Calculated properties

1. lanthanum nickel manganite (space group P21/c): r²SCAN maximum local magnetic moment 2.63 μ_B, magnetization 0.50 T, energy of the lowest non-ferromagnetic order relative to the ferromagnetic state 28 meV per magnetic atom; vs experiment: saturation moment per atom 0.45 μB (cation-ordered double perovskite, powder, 5 K, magnetometry); La2NiMnO6 (double perovskite): ordered moment 3 μB (ceramic, for Mn, neutron diffraction)
2. H2Hf2Pd (space group I4/mmm): r²SCAN rigidity modulus 35 GPa, Young modulus 97 GPa
3. AuIn3O6 (space group P-1), (110) surface plane: r²SCAN ionization potential 6.53 eV
4. Ba3Hf2O7 (space group I4/mmm): r2SCAN+rVV10 bulk modulus B0 140 GPa
5. Ca4MnSe5 (space group I-4): r2SCAN+rVV10 (remark: the magnetic order is undecided) maximum local magnetic moment 4.32 μ_B, magnetization 0.18 T, energy of the lowest non-ferromagnetic order relative to the ferromagnetic state 0.0 meV per magnetic atom
6. InMg2O6Sb (space group R3): r²SCAN rigidity modulus 88 GPa, Young modulus 224 GPa
7. Cs2HgTe (space group Fm-3m): r2SCAN+rVV10 bulk modulus B0 15 GPa
8. LaAuSb2 (space group P4/nmm): r2SCAN, with independent particles extinction coefficient κ of the film at a wavelength of 365 nm 2.75, refractive index n of the film at 365 nm 2.25